{"formula": "Ni2AgSn", "sg": "Fm-3m", "case": "+1.6% biaxial strain in the (111) plane", "xc": "revPBE", "density of states at the Fermi level [states/eV per atom]": 0.606, "average Fermi velocity [10⁵ m/s]": 5.908}
{"formula": "Ge11Sn", "sg": "Cm, #8", "xc": "r²SCAN", "mass density [g cm⁻³]": 5.331, "average nearest-neighbor distance ⟨dNN⟩ [Å]": 2.469, "a-axis length [Å]": 17.73, "b-axis lattice constant [Å]": 4.068, "lattice parameter c [Å]": 8.143, "cell angle beta (conventional cell) [°]": 103.3}
{"formula": "Rb2Fe2Nb4O13", "sg": "C2/m, #12", "xc": "PBE+U", "a-axis length [Å]": 16.82, "b-axis lattice constant [Å]": 3.973, "lattice parameter c [Å]": 9.637, "cell angle beta (conventional cell) [°]": 100.6}
{"formula": "CdCl2 (cadmium chloride)", "sg": "R-3m, #166", "experiment": "band gap 6.4 eV (single crystal, near-normal-incidence reflectance)", "xc": "HSE03", "calculated Eg [eV]": 4.6}
{"formula": "NaCrN2", "sg": "I-42d, #122", "case": "(001) plane strained biaxially by +1.6%, remaining dimensions unchanged", "xc": "AM05", "average DOS within approximately ±0.2 eV of the Fermi level [states/eV per atom]": 0.502, "degree of spin polarisation around EF [%]": 12.46, "maximum spin magnetic moment on a single atom [Bohr magnetons]": 0.800}
{"formula": "Ag3As", "sg": "Pmm2", "xc": "PET-MAD-S 1.6 (machine-learned potential)", "V/N [A^3/atom]": 18}
{"formula": "TaNb2PO10", "sg": "P4mm, #99", "xc": "GGA-PBEsol", "mass density [g cm⁻³]": 3.996, "average nearest-neighbor distance ⟨dNN⟩ [Å]": 1.777, "a-axis length [Å]": 5.025, "lattice parameter c [Å]": 9.179, "mean P-site bond distance (CN = 5) [Å]": 1.651}
{"formula": "Hf3TiO8", "sg": "Immm", "case": "-1.5% uniaxial strain along [100]", "xc": "PET-OMat-S (machine-learned potential)", "energy relative to the unstrained structure [meV/atom]": 3.225, "uniaxial stress σ (positive in tension) [GPa]": -5.690}
{"formula": "Co2Pt2GeSi3", "sg": "Pm, #6", "xc": "RPBE", "formation energy [eV atom⁻¹]": -0.5}
{"formula": "Zr2Cr3Fe", "sg": "Amm2, #38", "xc": "GGA-PBE", "V/N [A^3/atom]": 15}
{"formula": "Ti4Se4TeS3", "case": "sheet", "xc": "GFN1-xTB (tight binding)", "calculated minimum direct energy gap [eV]": 0.236}
{"formula": "ZrTiI8", "sg": "P2, #3", "xc": "MS2", "hole eff. mass (directional harmonic avg.) [mₑ]": 0.586}
{"formula": "VAsCl", "sg": "P3m1, #156", "xc": "MS2", "average DOS within approximately ±0.2 eV of the Fermi level [states/eV per atom]": 0.476, "degree of spin polarisation around EF [%]": -25.72, "maximum spin magnetic moment on a single atom [Bohr magnetons]": 0.961}
{"formula": "δ′-niobium nitride", "sg": "P63/mmc, #194", "experiment": "NbN (phase not stated): formation enthalpy -236.4 kJ/mol, or -1.225 eV/atom (298.15 K)", "xc": "GGA-PBE", "remark": "doubtful: it includes the strain energy of another functional's geometry", "formation energy [eV atom⁻¹]": -1.1}
{"formula": "ZrMoN2", "sg": "P-3m1, #164", "case": "(0001) in-plane biaxial strain of -4.5%", "xc": "GGA-PBE", "V/N [A^3/atom]": 10}
{"formula": "Na4HgAs2", "sg": "R-3m, #166", "xc": "r²SCAN", "formation energy [eV atom⁻¹]": -0.5}
{"formula": "zircon lutetium orthovanadate", "case": "uniaxially strained by +1.5% along [001]", "xc": "GGA-PBE", "mean transverse strain ε_trans [%]": -0.445}
{"formula": "Mo", "sg": "Im-3m", "experiment": "volume 15.59 Å³/atom (diffraction)", "xc": "MACE-MPA-0 (machine-learned potential)", "V/N [A^3/atom]": 16}
{"formula": "NdNiPdAl3", "sg": "P63/mmc, #194", "case": "(0001) plane strained biaxially by -1.5%, remaining dimensions unchanged", "xc": "GGA-PBEsol", "calculated Eg [eV]": 0.0}
{"formula": "Mo4S4SeTe3", "sg": "Cm, #8", "case": "(100) in-plane biaxial strain of -0.8%", "xc": "GLLB-SC", "effective mass of electrons [mₑ]": 0.72}
{"formula": "Ta2Nb2MoRuN6", "sg": "P-6, #174", "xc": "r²SCAN", "average DOS within approximately ±0.4 eV of the Fermi level [states/eV per atom]": 0.558}
{"formula": "SiGe", "sg": "Pmma, #51", "case": "uniaxially strained by +2.4% along [001]", "xc": "PET-MAD-S 1.6 (machine-learned potential)", "lowest optical-branch frequency at the BZ center (negative for an imaginary mode) [cm^-1]": 114.6}
{"formula": "Ba3ZrHf2O9", "sg": "P4/mmm", "xc": "r²SCAN", "remark": "doubtful", "hole eff. mass (directional harmonic avg.) [mₑ]": 1.829}
{"formula": "CrSbS3 (chromium antimony trisulfide)", "case": "two-dimensional structure, both in-plane lattice constants changed by -1.2%", "xc": "WC", "calculated Eg [eV]": 0.0}
{"formula": "BaSrHfNbO6", "sg": "Pmmm", "xc": "GGA-PBE", "average DOS within approximately ±0.2 eV of the Fermi level [states/eV per atom]": 0.277}
{"formula": "SnSi2", "sg": "P3m1, #156", "case": "lattice parameters set to GeSi2 values", "xc": "rev-vdW-DF2", "average DOS within approximately ±0.4 eV of the Fermi level [states/eV per atom]": 0.081}
{"formula": "GaAlNSb", "sg": "R3m, #160", "xc": "MACE-MPA-0 (machine-learned potential)", "remark": "doubtful: it relaxed to a cell whose proportions differ from the given one's by over 8%", "modulus of rigidity (Hill average) [GPa]": 16.93, "VRH-averaged elastic modulus E [GPa]": 46.58, "elastic constant C11 [GPa]": 75.94, "elastic constant C12 [GPa]": 37.51, "elastic constant C13 [GPa]": 60.38, "elastic constant C33 [GPa]": 148.7}
{"formula": "TiNbCu4", "sg": "F-43m, #216", "case": "(001) in-plane biaxial strain of +2%", "xc": "LDA", "average DOS within approximately ±0.2 eV of the Fermi level [states/eV per atom]": 1.665, "energy relative to the unstrained structure [meV/atom]": 6.877, "average in-plane normal stress (+ tensile, − compressive) [GPa]": 4.322}
{"formula": "La4Hf3O12", "sg": "R-3", "xc": "GGA-PBE", "effective mass of electrons [mₑ]": 1.66}
{"formula": "B2 IrAl", "xc": "GGA-PBE", "remark": "doubtful", "average DOS within approximately ±0.2 eV of the Fermi level [states/eV per atom]": 0.267, "average Fermi velocity [10⁵ m/s]": 4.558}
{"formula": "CoAg", "sg": "P63/mmc, #194", "case": "lattice parameters set to CoPd values", "xc": "LDA", "average DOS within approximately ±0.2 eV of the Fermi level [states/eV per atom]": 1.191, "average Fermi velocity [10⁵ m/s]": 2.843, "degree of spin polarisation around EF [%]": -72.98, "maximum spin magnetic moment on a single atom [Bohr magnetons]": 1.512}
{"formula": "TaMo3S5Se3", "sg": "P3m1, #156", "case": "(0001) in-plane biaxial strain of +2%", "xc": "r²SCAN+rVV10", "calculated Eg [eV]": 0.0}